Formula; Space group; System; Theory; Remark; Result; observed
SiGeN₂O; P2₁, No. 4; -; r2SCAN meta-GGA; -; "average electronic part of the relative permittivity 3.484; mean long-wavelength refractive index 1.867"; -
LiSbTe₂; P4mm, No. 99; -; DFT (PBEsol); without LO-TO splitting; highest phonon wavenumber at q = 0 (without LO–TO splitting) 191 1/cm; -
Zn4STe3; P3m1; -; r2SCAN meta-GGA; without LO-TO splitting; highest phonon wavenumber at q = 0 (without LO–TO splitting) 305 1/cm; -
W₃MoS₅Se₃; P3m1, No. 156; -; rVV10; -; mean atomic volume 19.6 A^3/atom; -
alpha′-Ag₃In; -; [110], [001] shear strain component = +1.8%; HSE06 hybrid DFT; -; calculated bandgap energy 0.00 eV; -
CaAu₂Sn₂; I4/mmm, No. 139; -; DFT (PBEsol); -; average DOS within approximately ±0.2 eV of the Fermi level 0.337 states/eV per atom; -
Ti₃Ag₂Ga; P4/mmm, No. 123; -; DFT (PBEsol); without LO-TO splitting; highest phonon wavenumber at q = 0 (without LO–TO splitting) 261 1/cm; -
H4SnNI3; R3; -; r2SCAN meta-GGA; -; hole effective mass mh* harmonically averaged over directions 0.429 m_e; -
NbCoSi; F-43m; -; r2SCAN meta-GGA; -; E_form -0.64 eV atom⁻¹; -
KAuSe₂; P4/mbm, No. 127; -; HSE06 hybrid DFT; without LO-TO splitting; highest phonon wavenumber at q = 0 (without LO–TO splitting) 234 1/cm; highest zone-centre phonon = 231 cm⁻¹ (far-infrared absorption)
Mg₂Zn₂S₃Te; Amm2, No. 38; pressurized to 3 GPa; HSE06 hybrid DFT; -; calculated bandgap energy 2.06 eV; -
RbBr₂; I4/mmm, No. 139; -; HSE06 hybrid DFT; -; "density ρ 3.076 g/cm3; average nearest-neighbor distance 2.949 angstrom; length of lattice vector a 4.824 angstrom; lattice constant c 22.76 angstrom; average distance from the Br site to the atoms in its nearest-neighbour shell 2.697 angstrom"; -
BeAg₂TiSe₄; I4̄, No. 82; pressurized to 3 GPa; PBEsol+DMFT; -; "largest paramagnetic-state d-shell local moment at long times 0.008 Bohr magnetons; highest instantaneous on-site magnetic moment of the d electrons 1.493 Bohr magnetons"; -
RaCd₂Sb₂; P3̄m1, No. 164; -; r2SCAN meta-GGA; -; lowest optical phonon frequency at Γ (imaginary shown as negative) 39.98 1/cm; -
CoAgSn₂; P3̄m1, No. 164; -; HSE03+SOC; -; mean atomic volume 19.6 A^3/atom; -
BiAlTe₃; P2₁/m, No. 11; -; DFT (PBEsol); doubtful: the gap is so narrow that the bands may be crossed or inverted; calculated minimum direct band gap 0.150 eV; -